compound & symmetry & method & remark & result & observed \\
\hline
F3Y & P63cm & HSE06 & - & electronic permittivity 2.56; refractive index 1.60; birefringence 0.008; reflectance below the gap 0.053; electronic polarisability 3.74 Å³ per formula unit & F3Y (Pnma): electronic permittivity 2.453 (along c, 295 K, polarized infrared reflectance), refractive index 1.46 (at 2500 nm) \\
Ca3Si2Sr & Pmc21 & r2SCAN & - & electronic permittivity 12.4; ionic permittivity 13.0; refractive index 3.52; birefringence 0.089; reflectance below the gap 0.310; electronic polarisability 32.8 Å³ per formula unit & - \\
Ag2O6PV & C2/m & r2SCAN & has imaginary modes & electronic permittivity 4.59; ionic permittivity 12.8; refractive index 2.14; birefringence 0.191; reflectance below the gap 0.132; electronic polarisability 15.9 Å³ per formula unit & - \\
AsCuGa2Te2 & I-4m2 & r2SCAN and r2SCAN+rVV10 & - & electronic permittivity 12.4; ionic permittivity 1.79; refractive index 3.52; birefringence 0.105; reflectance below the gap 0.310; electronic polarisability 28.8 Å³ per formula unit & - \\